{"compound": "ordered In0.25Ga0.75Te", "space_group": "#156", "system": "+2% uniaxial strain along [1-100], other dimensions held", "method": "PBE+D3(BJ)", "remark": "doubtful: the gap is so narrow that the bands may be crossed or inverted", "calculated E_g [eV]": 0.11}
{"compound": "Hg2Cd4Se5Te", "space_group": "P3m1", "method": "SevenNet-l3i5 (machine-learned potential)", "lowest zone-centre optic mode frequency (negative when imaginary) [cm^-1]": 16.64}
{"compound": "Ba2CoHgO4", "space_group": "#123", "system": "+1.5% uniaxial strain along [100]", "method": "DFT-PBE", "D(E) averaged from about 0.2 eV below to about 0.2 eV above E_F [states/eV per atom]": 0.367, "spin polarization near E_F [%]": -51.46, "maximum site-projected spin moment [μB]": 1.617}
{"compound": "Al2CS", "space_group": "#156", "system": "-1.6% biaxial strain in the (11-20) plane", "method": "SCAN", "remark": "doubtful: the k-points may have missed a band edge, or a crossing of bands", "electron effective mass [mₑ]": 0.37}
{"compound": "ordered PtNiGe0.25Si1.75", "space_group": "#6", "method": "SevenNet-0 (machine-learned potential)", "remark": "without LO-TO splitting", "top zone-centre optical mode [cm^-1]": 363}
{"compound": "NiSiTa", "space_group": "#62", "method": "DFT-PBE", "formation enthalpy [eV atom⁻¹]": -0.69}
{"compound": "Ruddlesden–Popper O7Ru2Sr3", "space_group": "#139", "system": "-0.75% uniaxial strain along [110]", "method": "DFT-PBE", "cell length a [angstrom]": 3.963, "unit-cell edge length c [angstrom]": 20.51, "mass density [g/cm³]": 5.951, "mean nearest-neighbour distance [angstrom]": 2.136, "minimum first-shell coordination distance d_min of Sr [angstrom]": 2.462, "longest Sr–X distance (X = first-shell neighbor) [angstrom]": 2.827, "expt.": "unstrained O7Ru2Sr3 (I4/mmm): a = 3.89, c = 20.552 Å (diffraction)"}
{"compound": "hcp Cd", "space_group": "P63/mmc", "system": "+1% biaxial strain in the (0001) plane", "method": "DFT-PBE", "remark": "without LO-TO splitting", "top zone-centre optical mode [cm^-1]": 94}
{"compound": "CdGe2I6", "space_group": "#164", "method": "rev-vdW-DF2", "electron effective mass [mₑ]": 0.63}
{"compound": "cubic GeTe", "space_group": "#225", "method": "rev-vdW-DF2", "cell length a [angstrom]": 5.988, "mass density [g/cm³]": 6.195, "mean nearest-neighbour distance [angstrom]": 2.994, "closest interatomic contact involving germanium [angstrom]": 2.994, "expt.": "a = 6.01 Å (β, rock-salt, high-temperature phase, stable above 630-700 K), density 6.19 g/cm³ (β, cubic)"}
{"compound": "tetragonal PbTiO3", "space_group": "P4mm", "system": "-1.6% biaxial strain in the (001) plane", "method": "PET-MAD-S 1.6 (machine-learned potential)", "remark": "without LO-TO splitting", "top zone-centre optical mode [cm^-1]": 733, "expt.": "unstrained PbTiO3 (tetragonal, P4mm): highest zone-centre phonon 794 cm⁻¹ (single crystal, A1(LO3) mode, Raman)"}
{"compound": "AgK5Te3", "space_group": "#189", "method": "DFT-PBEsol", "electron effective mass [mₑ]": 0.24}
{"compound": "BLuMn3Ni", "space_group": "#191", "method": "DFT-PBE", "formation enthalpy [eV atom⁻¹]": -0.19}
{"compound": "LiO2V", "space_group": "#141", "system": "-2.4% uniaxial strain along [110]", "method": "DFT-PBE", "cell length a [angstrom]": 5.765, "unit-cell edge length c [angstrom]": 8.406, "mass density [g/cm³]": 4.276, "mean nearest-neighbour distance [angstrom]": 2.000, "minimum first-shell coordination distance d_min of V [angstrom]": 1.995, "longest V–X distance (X = first-shell neighbor) [angstrom]": 2.059, "expt.": "unstrained LiO2V (R-3m): density 4.4 g/cm³"}
{"compound": "LiO2Sb", "space_group": "#166", "method": "PBE+D3(BJ)", "lowest zone-centre optic mode frequency (negative when imaginary) [cm^-1]": -160.4}
{"compound": "Mo3SnTe8", "system": "isolated sheet", "method": "DFT (LDA)", "D(E) averaged from about 0.2 eV below to about 0.2 eV above E_F [states/eV per atom]": 0.457}
{"compound": "MnBi2Te4", "system": "sheet", "method": "DFT-PBEsol", "conduction band minimum below the vacuum level [eV]": 4.17}
{"compound": "Mg3ZnO4", "space_group": "C2/m", "system": "-3.6% biaxial strain in the (001) plane", "method": "rigid-ion Morse (force field)", "volume [A^3/atom]": 9.0}
{"compound": "ordered Mg0.5Zn0.5Te", "space_group": "#156", "system": "+1.5% biaxial strain in the (11-20) plane", "method": "DFT-PBEsol", "lowest zone-centre optic mode frequency (negative when imaginary) [cm^-1]": 37.55}
{"compound": "AlCo2W", "space_group": "#225", "system": "spins alternating (111) planes", "method": "SCAN", "net magnetic moment μ [μ_B/atom]": 0.00}
{"compound": "WVN2", "space_group": "Imm2", "method": "DFT-PBEsol", "D(E) averaged from about 0.2 eV below to about 0.2 eV above E_F [states/eV per atom]": 0.489, "mean Fermi velocity ⟨v_F⟩ [10⁵ m/s]": 4.095}
{"compound": "F9FeNi2", "space_group": "#164", "method": "DFT (r2SCAN)", "net magnetic moment μ [μ_B/atom]": 0.00}
{"compound": "MoNa2O6Ti", "space_group": "#25", "method": "DFT-PBE", "remark": "doubtful", "electron effective mass [mₑ]": 0.68}
{"compound": "wurtzite GaN", "space_group": "#186", "system": "+0.75% biaxial strain in the (0001) plane", "method": "Stillinger-Weber (force field)", "E_strain [meV per atom]": 1.652, "average in-plane stress (tensile positive) [GPa]": 3.048}